At the PET-OMat-S (machine-learned potential) level, ordered Sn₀.₂Si₀.₈C [R3m] (-1.6% [1-100] uniaxial strain) shows a strain energy E_s of 3.528 meV per atom and a uniaxial stress σ (positive in tension) of -6.047 GPa.
According to rigid-ion Morse (force field), TiO₂ (anatase) has a lowest q = 0 optical phonon frequency ν_opt (minus sign if imaginary) of 258.1 1/cm.
According to GGA-PBEsol, Y2InGaO6 [P-6m2] (at 16 GPa) has a volume per atom of 12.1 A^3/atom.
At the MACE-MPA-0+D3(BJ) (machine-learned potential) level, AlYN₂ [P-4m2] shows a B_0 of 133 GPa.
At the DFT-LDA level, GeBi₄Te₇ [P-3m1] (at p = 2 GPa) shows a harmonic average of the effective mass of holes over crystal directions of 0.048 m₀.
At the PBEsol+U level, a 2D sheet of SnGeRhVTe₆ (remark: doubtful) shows an EA of 4.33 eV.
At the MACE-MPA-0 (machine-learned potential) level, NbTa₂TiC₄ [P2/m] shows a volume per atom of 11.0 A^3/atom.
At the optB86b-vdW level, WMoS2Se2 [P-6m2] (+3.6% biaxial strain in the (0001) plane) shows a volume per atom of 20.2 A^3/atom.
According to PW91, a 2D sheet of SnTaSe₄ has a N(E) within ~0.2 eV of E_F of 0.413 states/eV per atom.
At the rev-vdW-DF2 level, AuCl [P4₂/ncm] shows a Voigt–Reuss–Hill shear modulus of 6.49 GPa, a modulus of elasticity (Hill average) of 17.36 GPa, a c11 of 25.57 GPa, a c12 of 19.63 GPa and a c13 of 13.77 GPa.
According to GGA-PBE, Si₃P₄ [I-43d] (remark: doubtful) has a N(E) within ~0.4 eV of E_F of 0.256 states/eV per atom.
According to GGA-PBE, CeLaBr₆ [P-6] (-1.5% [0001] uniaxial strain) has a net magnetization of 0.12 μB per atom.
According to WC, PtCo [Pm-3m] has a volume per atom of 13.2 A^3/atom. In experiments on PtCo (P4/mmm), the volume is 13.34 Å³/atom (diffraction).
According to r2SCAN+rVV10, Al₃NiRu₂ [Pmmm] (+1.5% [100] uniaxial strain) has a N(E) within ~0.4 eV of E_F of 0.318 states/eV per atom, a strain energy E_s of 2.480 meV per atom and a uniaxial stress σ (positive in tension) of 4.096 GPa.
At the GGA-PBEsol level, ordered Hg₀.₅Zn₀.₅Se [P3m1] (sheared by +3% between the [11-20] and [1-100] axes) shows a mean nearest-neighbour distance of 2.500 Å, a shortest Se–X distance (X in the first shell) of 2.442 Å and a largest Se–ligand distance in the first coordination shell of 2.629 Å.
At the HSE06@PBE level, GeO2 [Pccn] shows a calculated bandgap energy of 5.20 eV. Experiment gives GeO2 (rutile, P42/mnm) a band gap of 4.68 eV.
According to GGA-PBE, NiCoSi₄ [P4/mmm] (-1.6% [100] uniaxial strain) has a N(E) within ~0.2 eV of E_F of 0.180 states/eV per atom.
At the HSE06@PBE level, ordered Ga₁.₅Al₀.₅O₃ [Cm] (+2% [010] uniaxial strain) shows a calculated direct gap E_g,dir of 4.420 eV. Experiment gives Ga1.5Al0.5O3 (alloy, monoclinic beta, C2/m) a band gap of 5.15 eV (film, XPS energy loss onset).
At the SevenNet-0 (machine-learned potential) level, SnMg₂SiP₄ [I-4] shows a lowest q = 0 optical phonon frequency ν_opt (minus sign if imaginary) of 107.2 1/cm.
According to rVV10, PtGe₄STe₄ [Cm] has a volume per atom of 26.8 A^3/atom.
According to rSCAN, a 2D sheet of SnZrSSe₃ has an E_vac − E_F of 6.27 eV.
At the PET-MAD-S 1.6 (machine-learned potential) level, Nb₂VCN₂ [C2] shows a formation energy of -1.03 eV atom⁻¹.
At the GGA-PBEsol level, TaGaCaSrO₆ [I-4] (+1.2% (001) biaxial strain) shows a volume per atom of 12.0 A^3/atom.
According to SCAN, ZrHf₂CN [R3m] (-0.5% (0001) biaxial strain) has a volume per atom of 14.4 A^3/atom.